PBEsol run on Pd in Fm-3m finished: average volume per atom = 15 Å³/atom; vs lab value: volume = 14.75 Å³/atom (diffraction)
PBE run on TaMoSe3Te in P3m1 (remark: doubtful: it includes the strain energy of another functional's geometry) finished: ΔE_f = -0.6 eV atom⁻¹
PBEsol run on IrPtCo2Cu2 in P3m1, +0.5% [0001] uniaxial strain finished: magnetization M = 0.6 μ_B/atom
HSE06 run on molybdenum disulphide (MoS2), 2D sheet, uniaxially strained by -1.5% along a shortest lattice vector finished: electron affinity (EA) = 4.1 eV
PET-OMat-S (machine-learned potential) run on MnFeCo3Pt3 in P4mm (remark: without LO-TO splitting) finished: highest Γ-point phonon frequency = 252 cm^-1
r2SCAN+rVV10 run on NbMoS4 in P-6m2 (remark: without LO-TO splitting) finished: highest Γ-point phonon frequency = 450 cm^-1
PBE run on stannite-type copper manganese tin sulfide finished: magnetization M = 0.6 μ_B/atom; vs lab value: saturation moment per atom = 0.5875 μB (in a saturating field, 1.4 K, vibrating-sample magnetometry)
PBEsol run on rubidium tetrafluoromanganate(II) (Rb2MnF4) in I4/mmm, biaxial ε_∥ = +0.75%, (001) plane finished: magnetization M = 0.0 μ_B/atom
PBEsol run on MoMnO4 in Cmmm finished: magnetization M = 0.4 μ_B/atom
r2SCAN run on calcite-type cadmium carbonate finished: average volume per atom = 11 Å³/atom; vs lab value: volume = 11.39 Å³/atom (diffraction)
PET-OMat-S (machine-learned potential) run on MnCuTe2 in P4/mmm finished: K_0 = 55 GPa
rSCAN run on PtPdSi2 in Pmc2_1 finished: calculated VBM–CBM gap = 0.0 eV
PBE0@PBE run on B4N3P in Cm finished: calculated VBM–CBM gap = 3.0 eV
PET-OMAD-S (machine-learned potential) run on Sr2MgWSe6 in I4/m finished: C11 = 77.69 GPa, C12 = 41.93 GPa, C13 = 44.98 GPa, C33 = 87.79 GPa, C44 = 0.02 GPa
GFN1-xTB (tight binding) run on ordered Ge0.625Si0.375 in P3m1, +2.4% (0001) biaxial strain, out-of-plane dimension fixed finished: calculated VBM–CBM gap = 0.2 eV
PBE run on ordered Hf0.5Zr0.5GeS4 in P2 finished: mass density = 3.545 g cm⁻³, mean NN distance = 2.334 Å, a-axis lattice constant = 6.333 Å, unit-cell edge length b = 7.864 Å, length of lattice vector c = 6.546 Å, cell angle beta (conventional cell) = 105.3 °